compound  symmetry  system  functional  remark  result  experimental value
ScPt<sub>2</sub>Zn  I4/mmm  -  HISS  -  calculated energy band gap 0.00 eV  -
HfMnFe<sub>6</sub>Al<sub>4</sub>  C2/m  -  r²SCAN  doubtful: it relaxed to a cell whose proportions differ from the given one's by over 8%  E<sub>f</sub> -0.12 eV per atom  -
ZrPt2SSe5  P3m1  +2.25% uniaxial strain along [0001]  optB88-vdW  -  electronic density of states near the Fermi level (within about 0.2 eV) 0.105 states/eV per atom; strain energy 0.895 meV/atom; uniaxial tensile stress (negative in compression) 0.558 GPa  -
Rb<sub>2</sub>LaBiTe<sub>3</sub>S  Pm  -  r²SCAN  -  E<sub>f</sub> -1.31 eV per atom  -
LaInSi<sub>2</sub>  P-3m1  -  r²SCAN  -  cell volume per atom 23.8 Å³/atom  -
Cs<sub>4</sub>TeSe  P4/mmm  -  HSE06  -  cell volume per atom 55.0 Å³/atom  -
IBrCl<sub>2</sub>  P-1  -  r2SCAN+D3(BJ)  -  lowest q = 0 optical phonon frequency ν<sub>opt</sub> (minus sign if imaginary) 45.24 1/cm  -
MgPb<sub>3</sub>Sn<sub>2</sub>S<sub>6</sub>  P3m1  -  PBEsol  -  elastic stiffness c44 48.57 GPa; Poisson's ratio (Hill) 0.279; isotropic aggregate V<sub>P</sub> 4.107 km s⁻¹; speed of sound (shear waves, polycrystal) 2.273 km s⁻¹; Debye temperature (elastic) 262.6 K  -
IrGaO4  I41md  -  PBEsol  without LO-TO splitting  maximum zone-center phonon frequency (no LO-TO splitting) 747 1/cm  -
La2PtO2  I4/mmm  -  LDA (VWN)  -  harmonic average of the effective mass of holes over crystal directions 0.361 mₑ  -
Y<sub>2</sub>AgO<sub>2</sub>  I4/mmm  -  PBEsol  -  cell volume per atom 17.7 Å³/atom  -
InAlBSb<sub>3</sub>  Pmn2<sub>1</sub>  -  PET-OMAD-S (machine-learned potential)  -  cell volume per atom 26.3 Å³/atom  -
YPd<sub>3</sub>P  I4mm  -  r²SCAN  -  compression modulus 144 GPa  -
MgZn4Se5  I-4  -  PBEsol  -  harmonic average of the effective mass of holes over crystal directions 0.268 mₑ; shear modulus (VRH average) 24.78 GPa; VRH-averaged elastic modulus E 65.47 GPa; elastic stiffness c11 87.99 GPa; elastic stiffness c12 43.97 GPa  -
BaMgAlSn2  I-4m2  +1.5% shear strain between [001] and [100]  HSE06  -  calculated energy band gap 0.00 eV  -
MgGa2  P-62m  -  r2SCAN+SOC  -  cell volume per atom 18.6 Å³/atom  MgGa2 (P63/mmc): volume = 19.01 Å³/atom (diffraction)
CdMg2Se3  Immm  -  r2SCAN+D3(BJ)  -  cell volume per atom 21.0 Å³/atom  -
BaYAgTe<sub>3</sub>  Cmcm  -  PET-OMAD-S (machine-learned potential)  -  E<sub>f</sub> -1.26 eV per atom  -
Lu<sub>2</sub>HfZrN<sub>2</sub>O<sub>4</sub>  C2  -  MACE-MPA-0+D3(BJ) (machine-learned potential)  without LO-TO splitting  maximum zone-center phonon frequency (no LO-TO splitting) 820 1/cm  -
Nb<sub>2</sub>Mn<sub>3</sub>Ge  R-3m  -  HSE06  doubtful  E<sub>f</sub> 0.06 eV per atom  -
LiO  P-62m  +2% uniaxial strain along [1-100]  r²SCAN  -  strain energy 1.388 meV/atom; uniaxial tensile stress (negative in compression) 3.466 GPa  -
Al<sub>3</sub>BP<sub>3</sub>As  Pmm2  +1.5% biaxial strain in the (001) plane  GFN1-xTB (tight binding)  -  strain energy 3.021 meV/atom; avg. in-plane stress (+ = tension) 1.662 GPa  -
Pb<sub>4</sub>SSe<sub>3</sub>  R-3m  -  B3LYP  -  calculated E<sub>g</sub>^dir 1.126 eV  -
Sr2OIBr  Ima2  +1.5% biaxial strain in the (100) plane  r2SCAN+SOC  -  cell volume per atom 30.9 Å³/atom  -